Simulation summary

Within RPA@r2SCAN, IrGe (space group P63/mmc) is found to have a ΔHf of -0.24 eV per atom. In the lab, IrGe (Pnma) shows a formation enthalpy of -66.2 kJ/mol (by direct synthesis calorimetry).
Within LDA, TmPdSb (space group F-43m) is found to have a N(E) within ~0.4 eV of EF of 3.345 states/eV per atom, a spin polarisation near the Fermi level of -85.13 % and a largest on-site spin moment of 1.449 Bohr magnetons.
Within PET-OMat-S (machine-learned potential), VCoSiGe (space group Pmm2) (1 + 1 superlattice) is found to have an atomic volume of 13.1 Å³ per atom.
Within PET-OMAD-S (machine-learned potential), Al2SnBi2 (space group I4/mmm) is found to have a ΔHf of 0.18 eV per atom.
Within HSE06, Al2AsP (space group P-6m2) (1 + 1 superlattice) is found to have a calculated bandgap energy of 0.00 eV.
ZnSiO3 (space group R3c) was studied in LDA, where its hole effective mass (harmonic mean over directions) equals 1.990 m₀.
Within r2SCAN, CaCe3S4 (space group Cmmm) is found to have a magnetic moment per atom of 0.36 μB/atom.
Within MACE-MPA-0 (machine-learned potential), RhAl2 (space group Fm-3m) is found to have an atomic volume of 16.8 Å³ per atom.
Within GW (G₀W₀@r2SCAN), ordered La2Se1.5S1.5 (space group P-1) (2 + 2 superlattice) is found to have a median photon energy of the optical transitions of 5.832 eV.
Within TM, CsGeClBr2 (space group P4mm) is found to have an average electron effective mass of 0.12 m₀.
CaRhSiN (space group P4/nmm) was studied in LDA, where its ΔHf equals -1.22 eV per atom.
Within HSE06, SnPbMg2Se2Te2 (space group P3m1) (2 + 2 superlattice) is found to have a crystal density of 5.111 g cm⁻³, a mean NN distance of 2.763 Å, a lattice parameter along the a axis of 4.257 Å, a lattice constant c of 32.62 Å, a mean separation ⟨d⟩ between tin and its 3 closest neighbors of 2.969 Å and a mean separation ⟨d⟩ between lead and its 3 closest neighbors of 3.004 Å.
A freestanding sheet of VSe2H (two layers, turned 180°, Se over H) was studied in HISS, where its calculated bandgap energy equals 2.05 eV.
ordered Zr2Si0.5Ge0.5 (space group P4/nbm) (1 + 1 superlattice) was studied in PET-OMat-S (machine-learned potential), where its Hill-averaged shear modulus GH equals 86.71 GPa, its Hill-averaged Young's modulus equals 210.2 GPa, its ν (Hill average) equals 0.212, its polycrystalline longitudinal elastic wave velocity vl equals 6.042 km s⁻¹, its S-wave velocity of the polycrystalline material equals 3.652 km s⁻¹ and its Debye temperature ΘD from the average sound velocity equals 444.1 K.
Hf2AuIn (space group I4/mmm) was studied in r2SCAN, where its atomic volume equals 20.0 Å³ per atom.
Within PBEsol, MnCrB2 (space group P2/c) (2 + 2 superlattice) is found to have a crystal density of 6.673 g cm⁻³, a mean NN distance of 1.941 Å, a lattice parameter along the a axis of 4.076 Å, a b of 4.080 Å, a lattice constant c of 7.955 Å and an interaxial angle β in the conventional cell of 104.7 degrees.
SrNiSnGe2 (space group I4mm) was studied in WC (remark: doubtful: it includes the strain energy of another functional's geometry), where its ΔHf equals -0.48 eV per atom.
Within LDA, 3R-TaS2 (space group R3m) is found to have a ΔHf of -1.40 eV per atom. As measured, TaS2 (phase not stated) has a formation enthalpy of -84.6 kcal/mol (298 K).
Within SevenNet-l3i5 (machine-learned potential), USTe (space group P4/nmm) is found to have a bulk modulus B of 72 GPa.
CaZnP (space group C2/m) was studied in BLYP+D3(BJ), where its ΔHf equals -0.94 eV per atom.
BaSr2TeSeS (space group P1) (1 + 1 superlattice) was studied in MACE-MPA-0+D3(BJ) (machine-learned potential), where its Debye temperature ΘD from the average sound velocity equals 240.5 K.
Within TASK, Cd2OTe (space group I-42d) is found to have a calculated bandgap energy of 0.78 eV.
Pd2Pt2NiCu3 (space group P4mm) (1 + 1 superlattice) was studied in SevenNet-0 (machine-learned potential), where its Hill-averaged shear modulus GH equals 54.37 GPa, its Hill-averaged Young's modulus equals 148.8 GPa, its ω_max(Γ) of the simulation cell equals 224.8 cm-1, its ν (Hill average) equals 0.368, its polycrystalline longitudinal elastic wave velocity vl equals 4.489 km s⁻¹ and its S-wave velocity of the polycrystalline material equals 2.051 km s⁻¹.
Within PBEsol, ZrSnSi2O8 (space group I-4) (1 + 1 superlattice) is found to have a strong-absorption onset (α = 10 μm⁻¹) of 3.811 eV, a reflectance at 589 nm of 14.34 %, a refractive index n (λ = 589 nm) of 2.219, an absorption index k at 589 nm of 0.000, a refractive index n (λ = 193 nm) of 2.497 and an absorption index k at 193 nm of 0.560.